Calculated properties

A (0001) film of FeCo2 (about 12 Å thick ({111} on the underlying cubic axes), with Pd for the outermost Co) was studied in PBEsol, where its work function φ equals 4.98 eV.
the MnRuP2(001) surface (space group #11) (film 6.0 angstroms in thickness) was studied in PBE (remark: doubtful), where its work function φ equals 5.10 eV.
Within PBE, the AgCuIn4(100) surface (space group #97) (film 6.9 angstroms in thickness) is found to have a work function φ of 4.02 eV.
A sheet of ZrSnS4 (space group P2/m) (2 layers) was studied in LDA (remark: doubtful), where its work function φ equals 6.65 eV.
Within revPBE, the (11-20) surface of PtCoOSe (space group R3m) (9.4 Å film) is found to have a work function φ of 4.70 eV.
the Ni2InSb(100) surface (space group #31) (film 7.6 angstroms in thickness) was studied in PBE, where its work function φ equals 4.38 eV.
An In atom occupying a Sn lattice site in a sheet of SnO2 (x_In = 25%) was studied in PBE, where its work function φ equals 8.12 eV.
the HfZr2N3(001) surface (space group #139) (film 20.6 angstroms in thickness) was studied in PBE, where its work function φ equals 2.14 eV.
the α-Ti2O3(0001) surface (film 4.6 angstroms in thickness) was studied in PBE, where its work function φ equals 3.30 eV. Experimentally, Ti2O3 (R-3c) has a work function of 3.9 eV (single crystal, (10-12) face, UHV cleaved).
the Sc3CoC4(100) surface (space group #71) (film 6.8 angstroms in thickness) was studied in PW91, where its work function φ equals 2.93 eV.
Within LDA, the TiSi(100) surface (space group #65) (film 5.4 angstroms in thickness) is found to have a work function φ of 4.17 eV.
A (001) thin film of ZnSnSb2 (thickness ≈ 14 Å) was studied in PBEsol, where its work function φ equals 4.59 eV.
Within r2SCAN, the ZrWC2(11-20) surface (space group #187) (film 9.1 angstroms in thickness) is found to have a work function φ of 3.39 eV.
the MoN(110) surface (space group #139) (film 8.0 angstroms in thickness) was studied in PBEsol, where its work function φ equals 3.83 eV. In experiments on MoN (phase not stated), the work function is 5.33 eV (capacitor top electrode material).
the V(110) surface (space group #229) (film 10.5 angstroms in thickness) was studied in PBE, where its work function φ equals 4.77 eV. Experiment gives V (Im-3m) a work function of 4.3 eV (bulk).
A 2D sheet of tetragonal FeTe (4-layer stack) was studied in PBE+D2, where its work function φ equals 4.36 eV. When FeTe (P4/nmm) is measured, the work function is 4.43 eV (film, 10 layers, (001) face, UPS).
Within PBE, the B2 CoFe(110) surface (film 10.0 angstroms in thickness) is found to have a work function φ of 4.85 eV.
Within LDA, a (11-20) thin film of PdAu (≈8 Å thick, Au → Cu substitution at the outermost Au sites) is found to have a work function φ of 5.13 eV.
Within PBEsol, the B1 TaC(110) surface (film 7.8 angstroms in thickness) is found to have a work function φ of 4.09 eV. When TaC (Fm-3m) is measured, the work function is 3.8 eV.
Within PW91, the FeCoPd2(110) surface (space group #47) (film 6.6 angstroms in thickness) is found to have a work function φ of 4.72 eV.
Within r2SCAN, the NiCu2Al(11-20) surface (space group #166) (film 3.9 angstroms in thickness) is found to have a work function φ of 4.54 eV.
Within PBEsol, a (311) thin film of Pd (≈10 Å thick, Pd → Co substitution at the outermost Pd sites) is found to have a work function φ of 4.63 eV.
A Cl atom occupying a Se lattice site (site 3 of 4) in a sheet of Sb3GaSe4Te2 (1 out of 8) was studied in TPSS (remark: doubtful), where its work function φ equals 4.39 eV.
the β-MoB2(11-20) surface (space group #166) (film 9.1 angstroms in thickness) was studied in r2SCAN, where its work function φ equals 4.88 eV.
the Ni3Bi4(001) surface (space group #12) (film 16.3 angstroms in thickness) was studied in r²SCAN+rVV10, where its work function φ equals 4.26 eV.
The (11-20) surface of WTi3C4 (space group R-3m) (6.1 Å film) was studied in PBE, where its work function φ equals 3.87 eV.
Within PBE+D3(BJ), a sheet of MoSeTe (space group P63mc) (4 layers) (remark: doubtful) is found to have a work function φ of 3.39 eV.
the hexagonal NbSi2(0001) surface (film 8.8 angstroms in thickness) was studied in PBEsol, where its work function φ equals 4.05 eV. In the lab, NbSi2 (P6222) shows a work function of 4.19 eV (298 K).
Within PBEsol, the (100) surface of Co3Pd (space group Imm2) (6.4 Å film) is found to have a work function φ of 4.58 eV.
Within PBEsol, the (100) surface of Co2InSb (space group C2/m) (12.1 Å film) is found to have a work function φ of 4.39 eV.
Within PBE, the AuCu3-type MgPd3(111) surface (film 6.8 angstroms in thickness) is found to have a work function φ of 4.59 eV.
Within PBE, the NiPd(11-20) surface (space group #166) (film 6.7 angstroms in thickness) is found to have a work function φ of 4.52 eV.